First-principles data

crystal & space group & theory & remark & E_f [eV/atom] & expt. \\
\hline
rhombohedral Ag2Al7CaLa2 & No. 160 & r2SCAN+rVV10 & doubtful: it includes the strain energy of another functional's geometry & -0.4 & - \\
tetragonal Co2InLa10Sn & No. 139 & DFT (PBEsol) & - & -0.2 & - \\
tetragonal AgAs2Sc & No. 129 & HSE06 hybrid DFT & doubtful: it includes the strain energy of another functional's geometry & -0.7 & - \\
tetragonal Fe2B & I4/mcm & optB86b-vdW & doubtful: it includes the strain energy of another functional's geometry & -0.3 & formation enthalpy = -0.2457 eV/atom (298 K) \\
monoclinic AgSbSe3 & No. 12 & r2SCAN meta-GGA & - & -0.1 & - \\
NaCl-type uranium antimonide & - & MACE-MPA-0 (machine-learned potential) & - & -0.1 & formation enthalpy = -138.1 kJ/mol (298.15 K, National Bureau of Standards selected thermochemical value) \\
orthorhombic Al6FeRu & No. 31 & DFT-LDA & doubtful: it includes the strain energy of another functional's geometry & -0.4 & - \\
orthorhombic Ag8Ba3 & No. 71 & BEEF-vdW & doubtful: it includes the strain energy of another functional's geometry & -0.3 & - \\
orthorhombic Au5Pd3Rh & No. 44 & MS-PBEl & doubtful: it includes the strain energy of another functional's geometry & 0.0 & - \\
monoclinic barium metaniobate & No. 12 & MACE-MPA-0 (machine-learned potential) & - & -2.9 & - \\
trigonal BeCdTe3Zn & No. 156 & HSE06 hybrid DFT & - & -0.5 & - \\
monoclinic O2RbSb & No. 15 & r2SCAN meta-GGA & - & -1.6 & - \\
Ca2SnS3O & Pmc21 & r2SCAN meta-GGA & - & -1.7 & - \\
Cs2UBr6 & Fm-3m & MACE-MPA-0 (machine-learned potential) & - & -1.8 & - \\
MoSeTe & P63mc & OFR2 & doubtful: it includes the strain energy of another functional's geometry & -0.5 & - \\
orthorhombic Cr2MnTa3 & No. 65 & r2SCAN meta-GGA & doubtful: a missing or small moment may come from starting with too little spin, or none & 0.0 & - \\